Calculated properties

- cubic LAO: MACE-MPA-0 (machine-learned potential) polycrystalline P-wave velocity 7.565 km/s, transverse sound velocity v$_t$ of the polycrystalline aggregate 4.408 km/s, Debye temperature from elastic constants 652.6 K
- AgFeNiAl [F-43m], on the lattice of RuFeNiAl: DFT-PBE average nearest-neighbor distance 2.550 angstrom, mean distance between the silver site and the 8 closest atoms 2.550 angstrom
- fluorite-type nickel disilicide, -2.4% strain applied along the [001] axis: DFT-PBE volume per atom 13.4 Å^3/atom; vs experiment: unstrained NiSi2 (Fm-3m): volume = 13.17 Å³/atom (diffraction)
- boron phosphide (BP) [R$\bar{3}$m, no. 166]: PET-MAD-S 1.6+D3(BJ) (machine-learned potential) volume per atom 11.5 Å^3/atom; vs experiment: BP (F-43m): volume = 11.77 Å³/atom (diffraction)
- Fe6CoPt [P4/mmm]: DFT-PBEsol net magnetization 2.30 Bohr magnetons per atom
- Mo$_2$CoPdSi$_2$ [R$\bar{3}$m, no. 166], at the lattice parameters of Mo$_2$CoNiSi$_2$: DFT-PBEsol density of states within about 0.2 eV of the Fermi energy 0.714 states/eV per atom
- CoPtGeSi [Pmn2$_1$, no. 31]: DFT-PBEsol (remark: doubtful: it includes the strain energy of another functional's geometry) ΔE$_f$ -0.53 eV per atom
- Hf$_3$VCN$_3$ [Amm2, no. 38], ↑↓↑↓ spin stacking of (001) planes: DFT-PBE net magnetization 0.00 Bohr magnetons per atom
- Cs2SnF6 [Fm-3m]: DFT-PBEsol calculated bandgap energy 5.78 eV
- Mn$_2$FeNi [P4/mmm, no. 123]: MEAM (force field) (remark: without LO-TO splitting) highest phonon wavenumber at q = 0 (without LO–TO splitting) 303 cm⁻¹
- Al$_2$AsP [P$\bar{4}$m2, no. 115], -0.5% strain applied along the [110] axis: DFT-PBE softest optical mode frequency at q = 0 (negative if unstable) 120.4 cm⁻¹, average ε$_∞$ 8.792
- Hf$_3$Ti$_2$N$_5$ [R$\bar{3}$m, no. 166], [0001] axis strained by +2%, remaining dimensions unchanged: rev-vdW-DF2 density of states within about 0.2 eV of the Fermi energy 0.369 states/eV per atom
- ZrNb$_2$N$_3$ [C2/m, no. 12]: DFT-r2SCAN ΔE$_f$ -1.46 eV per atom
- HfTiVN$_3$ [I4mm, no. 107]: DFT-PBEsol volume per atom 9.9 Å^3/atom
- Y2NbTe2S [P-3m1], on the lattice of Y2SbTe2S: DFT (LDA) density of states within about 0.2 eV of the Fermi energy 0.926 states/eV per atom
- CdNiCl$_4$ [C2/m, no. 12]: DFT (LDA) softest optical mode frequency at q = 0 (negative if unstable) 80.07 cm⁻¹
- ZrS2, sheet, -1.5% biaxial strain in its plane: DFT-PBE energy difference ΔE with respect to the unstrained lattice 6.863 meV/atom, mean in-plane stress (σ$_{xx}$ + σ$_{yy}$)/2 (negative in compression) -1.845 N/m
- Sn$_2$S$_3$Se [Cm, no. 8], under 3 GPa pressure: r2SCAN+D3(BJ) maximum first-shell Se–neighbour separation r$_{max}$ 2.668 angstrom, change in cell volume -7.573 %
- monoclinic DyPt6Ni2As2 [C2/m, No. 12]: DFT-PBE ΔE$_f$ -0.49 eV per atom
- InAlSb$_2$ [P$\bar{4}$m2, no. 115], biaxially strained by +2% in the (110) plane: B3LYP calculated direct band gap 1.345 eV
- SnSi$_{11}$ [C222, no. 21], biaxially strained by -1.6% in the (001) plane: DFT-r2SCAN density of states within about 0.4 eV of the Fermi energy 0.338 states/eV per atom, average in-plane stress (tensile positive) -3.808 GPa
- Ni$_3$Sb$_2$PCl [C2, no. 5], -3% strain applied along the [001] axis: r2SCAN+rVV10+SOC density of states within about 0.4 eV of the Fermi energy 0.479 states/eV per atom
- α-MgCl2 [R-3m], +2.4% biaxial strain in the (0001) plane, other dimensions held: PBE+D3(BJ) (remark: without LO-TO splitting) highest phonon wavenumber at q = 0 (without LO–TO splitting) 327 cm⁻¹
- TiRe$_7$ [P2/m, no. 10]: SevenNet-0 (machine-learned potential) (remark: without LO-TO splitting) highest phonon wavenumber at q = 0 (without LO–TO splitting) 256 cm⁻¹